DFT results

| formula | symmetry | system | theory | remark | result | experiment |
|---|---|---|---|---|---|---|
| Cs2H2FBr3 | Fmm2 | on the lattice of Cs2H2FCl3 | DFT (LDA) | - | computed band gap 3.88 eV | - |
| gamma-CsPbI3 | Pnma | -0.8% uniaxial strain along [100] | r²SCAN+rVV10 | - | volume 44.3 Å³ per atom | unstrained CsPbI3 (Pnma): volume 47.46 Å³/atom (295 K, diffraction) |
| Sc₂MgSi₂ | P4/mbm, No. 127 | - | SG4 | - | computed band gap 0.00 eV | - |
| zinc-blende magnesium selenide | - | under +1.2% shear between [001] and [110] | PET-MAD-S 1.6 (machine-learned potential) | - | energy relative to the unstrained cell 0.358 meV/atom; shear stress 0.334 GPa | - |
| Sc2InAl2N5 | C2/m | - | DFT (r2SCAN) | - | volume 10.5 Å³ per atom | - |
| Ga₂AsPSe₆Te₂ | P1, No. 1 | - | DFT (PBEsol) | - | hole mass (harmonic mean over directions) 0.258 m_e; shear modulus (Hill average) 11.01 GPa; Young's modulus (Hill average) 28.49 GPa; highest zone-centre vibration of the computed cell 393.9 cm⁻¹; Poisson's ratio (Hill average) 0.294; longitudinal speed of sound in a polycrystal 2.748 km/s | - |
| ScRhZn₄ | F4̄3m, No. 216 | - | DFT (PBEsol) | - | hole mass (harmonic mean over directions) 0.153 m_e; shear modulus (Hill average) 85.19 GPa; Young's modulus (Hill average) 211.4 GPa; elastic constant C11 253.4 GPa; elastic constant C12 77.37 GPa | - |
| Zn₃Al₅ | R3̄m, No. 166 | - | MACE-MPA-0 (machine-learned potential) | - | shear modulus (Hill average) 16.90 GPa; Young's modulus (Hill average) 46.98 GPa; elastic constant C11 89.81 GPa; elastic constant C12 56.85 GPa; elastic constant C13 64.63 GPa; elastic constant C33 87.13 GPa | - |
| Na₂MgSiSe₄ | I4̄2m, No. 121 | - | r²SCAN+D4 | - | formation energy -1.11 eV per atom | - |
| NaSmO₂ | I4₁/amd, No. 141 | - | HISS | - | largest spin moment on one atom 4.959 μB | - |
| InGaN₂ | I4̄2d, No. 122 | biaxial ε∥ = -0.5%, (001) plane | DFT (r2SCAN) | - | lattice constant a 4.753 Å; lattice constant c 9.439 Å; density 6.620 g/cm³; mean distance to the nearest neighbour 2.009 Å; shortest distance from Ga to its first shell of neighbours 1.959 Å; longest distance from Ga to its first shell of neighbours 1.959 Å | - |
| SrMgCu₂Zn₂ | P3̄m1, No. 164 | - | hybrid DFT (HSE06) | - | lowest optical phonon at the zone centre (negative if imaginary) 77.77 cm⁻¹ | - |
| LaInO3 | P63/mmc | - | hybrid DFT (HSE06) | - | volume 15.6 Å³ per atom | LaInO3 (Pnma): volume 13.97 Å³/atom (295 K, diffraction) |
| Sr3TiAl2O9 | P-3m1 | +0.5% biaxial strain in the (0001) plane | MACE-MPA-0 (machine-learned potential) | - | volume 11.7 Å³ per atom | - |
| CrMn₂Ni | P4/mmm, No. 123 | - | PET-OMat-S (machine-learned potential) | - | lowest optical phonon at the zone centre (negative if imaginary) 164.5 cm⁻¹ | - |
| Sc2InGaN4 | R3m | +2.4% uniaxial strain along [0001] | DD-r²SCANH | - | computed band gap 1.91 eV | - |
| ZrSi (zirconium monosilicide) | F4̄3m, No. 216 | - | optPBE-vdW | - | volume 28.5 Å³ per atom | ZrSi (Cmcm): volume 17.49 Å³/atom (diffraction) |
| TiSi₃O₈ | P4̄, No. 81 | lattice fixed to that of GeSi₃O₈ | DFT (PBEsol) | - | computed band gap 4.63 eV | - |
| LaNbO4 | I41/a | - | DFT (PBEsol) | without LO-TO splitting | highest zone-center phonon 792 cm⁻¹ | LaNbO4 (monoclinic fergusonite, C2/c): highest zone-centre phonon 803.4 cm⁻¹ (powder, 300 K, Raman spectroscopy) |
| Ba₂SrCaS₄ | Cmmm, No. 65 | - | SevenNet-l3i5 (machine-learned potential) | - | bulk modulus 46 GPa | - |
| ScIr₂Ga₂ | I4/mmm, No. 139 | - | DFT (r2SCAN) | - | bulk modulus 158 GPa | - |
| MgZn₄S₃Te₂ | Imm2, No. 44 | lattice fixed to that of CdZn₄S₃Te₂ | DD-r²SCANH | - | computed smallest direct gap 2.485 eV | - |
| TiNbCo₁₀ | C2/m, No. 12 | - | r²SCAN+rVV10 | doubtful | density of states within about 0.4 eV of the Fermi level 0.726 states/eV per atom; spin polarisation near the Fermi level -53.75 %; largest spin moment on one atom 1.786 μB | - |
| hexagonal WC | P-6m2 | +1.6% uniaxial strain along [0001] | DFT (PBEsol) | - | density of states within about 0.2 eV of the Fermi level 0.137 states/eV per atom; energy relative to the unstrained cell 7.238 meV/atom; uniaxial stress, positive in tension 14.05 GPa | - |
| Ba₃B₂Ti₃O₁₂ | P6̄2m, No. 189 | biaxial ε∥ = +0.8%, (0001) plane | DFT (r2SCAN) | - | volume 12.9 Å³ per atom | unstrained Ba3B2Ti3O12 (P-62m): volume 13.03 Å³/atom (diffraction) |
| Mg3Hf2ZrIr3Al3 | Imm2 | - | DFT (r2SCAN) | doubtful | electron effective mass 1.26 electron masses | - |
| NiCo₂SiGe | P6̄m2, No. 187 | 6 GPa | DFT (PBEsol) | - | volume 11.6 Å³ per atom | - |
| BaSr₂S₃ | P3̄m1, No. 164 | - | DFT (r2SCAN) | - | volume 29.4 Å³ per atom | - |
| Ca5AsP7 | Cm | - | hybrid DFT (HSE06) | - | computed smallest direct gap 1.865 eV | - |
| La₃FeBi | R3m, No. 160 | biaxial ε∥ = -1%, (0001) plane | MACE-MPA-0 (machine-learned potential) | without LO-TO splitting | highest zone-center phonon 118 cm⁻¹ | - |
| BiGaO₂S | P4mm, No. 99 | - | DFT (PBEsol) | - | lowest optical phonon at the zone centre (negative if imaginary) 109.7 cm⁻¹; mean electronic relative permittivity 7.228; long-wavelength refractive index (mean over directions) 2.688; birefringence (extraordinary less ordinary index) -0.305 | - |
| layered LCO | R3̄m, No. 166 | uniaxial strain ε = +1.2% along [11̄00] | DFT (r2SCAN) | - | energy relative to the unstrained cell 1.265 meV/atom; uniaxial stress, positive in tension 4.257 GPa | - |